Simulation summary

Li2AgBiBr6 (R3) by PBEsol (remark: without LO-TO splitting) -> highest-frequency Γ mode without LO–TO splitting 236 cm^-1
Sc2Ni2Ge (Immm) by PET-OMAD-S (machine-learned potential) (remark: without LO-TO splitting) -> highest-frequency Γ mode without LO–TO splitting 271 cm^-1
MgGa2SnN4 (I-42m) by HSE12s (remark: without LO-TO splitting) -> highest-frequency Γ mode without LO–TO splitting 706 cm^-1
WPd4 (I4/m) by PBEsol (remark: without LO-TO splitting) -> highest-frequency Γ mode without LO–TO splitting 226 cm^-1
In2Se (P-3m1), -1% biaxial strain in the (11-20) plane by HSEsol (remark: without LO-TO splitting) -> highest-frequency Γ mode without LO–TO splitting 134 cm^-1
chalcostibite CuSbS2 (Pnma), -2.4% biaxial strain in the (001) plane, other dimensions held by r2SCAN (remark: without LO-TO splitting) -> highest-frequency Γ mode without LO–TO splitting 360 cm^-1 [lab value: CuSbS2 (chalcostibite, Pnma): highest zone-centre phonon 335 cm⁻¹ (film, Raman)]
Au2In (Cmc21) by PBEsol (remark: without LO-TO splitting) -> highest-frequency Γ mode without LO–TO splitting 171 cm^-1
ZnTiN2 (P3m1) by PET-OMAD-S (machine-learned potential) (remark: without LO-TO splitting) -> highest-frequency Γ mode without LO–TO splitting 700 cm^-1